crystal, symmetry, case, experiment, functional, result
Ga2GeN, P63/mmc, at 3 GPa, -, r2SCAN, lattice constant a 3.138 Å; lattice constant c 12.68 Å; density 6.946 g/cm³; mean distance to the nearest neighbour 2.298 Å; shortest distance from N to its first shell of neighbours 2.172 Å; longest distance from N to its first shell of neighbours 2.172 Å
cuprous ferrite, #12, -1.2% biaxial strain parallel to (001), "CuFeO2 (C2/m): b = 3.04 Å (4 K, neutron powder diffraction, on the paper's own axes); unstrained CuFeO2 (delafossite, R-3m): density = 5.52 g/cm³ (calculated from cell of artificial material, X-ray density)", PBEsol, lattice constant a 5.220 Å; lattice constant b 2.874 Å; lattice constant c 5.990 Å; density 5.863 g/cm³; mean distance to the nearest neighbour 1.856 Å; shortest distance from O to its first shell of neighbours 1.818 Å
CaMgGe, #189, uniaxially strained by +2.4% along [0001], -, r2SCAN, lattice constant a 7.273 Å; lattice constant c 4.584 Å; density 3.250 g/cm³; mean distance to the nearest neighbour 2.891 Å; shortest distance from Mg to its first shell of neighbours 2.767 Å; longest distance from Mg to its first shell of neighbours 3.531 Å
Ca₂Rh, #225, -, -, r2SCAN, lattice constant a 6.878 Å; density 3.736 g/cm³; mean distance to the nearest neighbour 2.978 Å; shortest distance from Rh to another atom 2.978 Å
Ca₆Cd₂N, #225, +1% biaxial strain parallel to (111), -, r2SCAN, lattice constant a 10.15 Å; density 3.045 g/cm³; mean distance to the nearest neighbour 2.667 Å; shortest distance from Ca to its first shell of neighbours 2.408 Å; longest distance from Ca to its first shell of neighbours 2.408 Å; strain normal to the (111) plane -0.509 %
beryllium diphosphide, #14, at a pressure of 5 GPa, BeP2 (phase not stated) at ambient pressure: density = 2.49 g/cm³, HSE06, lattice constant a 8.032 Å; lattice constant b 6.742 Å; lattice constant c 6.929 Å; density 2.573 g/cm³; mean distance to the nearest neighbour 2.099 Å
tungsten digermanide, #139, +2.4% biaxial strain parallel to (110), "WGe2 (β, C11b MoSi2-type, I4/mmm): a = 3.32, c = 8.192 Å (high-pressure synthesised phase); unstrained WGe2 (MoSi2 type, I4/mmm): density = 12.1 g/cm³ (X-ray density, Ge-rich limit of homogeneity range, X-ray powder diffraction)", r2SCAN, lattice constant a 3.350 Å; lattice constant c 8.377 Å; density 11.63 g/cm³; mean distance to the nearest neighbour 2.693 Å; shortest distance from Ge to its first shell of neighbours 2.693 Å; longest distance from Ge to its first shell of neighbours 2.840 Å
Cd₂Hg₃S₂Te₃, #44, at a pressure of 1.5 GPa, -, r2SCAN, lattice constant a 4.112 Å; lattice constant b 5.791 Å; lattice constant c 20.89 Å; density 8.503 g/cm³; mean distance to the nearest neighbour 2.812 Å; shortest distance from Hg to its first shell of neighbours 2.752 Å
Ag₈CuIn₃, #156, -, -, r2SCAN, lattice constant a 3.008 Å; lattice constant c 28.81 Å; density 9.349 g/cm³; mean distance to the nearest neighbour 2.855 Å
TaWMoS₆, #8, -, -, r²SCAN+D3(BJ), lattice constant a 12.23 Å; lattice constant b 3.231 Å; lattice constant c 9.604 Å; density 6.606 g/cm³; mean distance to the nearest neighbour 2.412 Å; β of the conventional cell 120.1 °
InAl₃SbAs₃, #1, -, -, r2SCAN, lattice constant a 7.233 Å; lattice constant b 8.347 Å; lattice constant c 8.347 Å; density 4.374 g/cm³; mean distance to the nearest neighbour 2.504 Å
ZrGe₂O₆, #162, -, -, r2SCAN, lattice constant a 4.879 Å; lattice constant c 4.580 Å; density 5.848 g/cm³; mean distance to the nearest neighbour 1.918 Å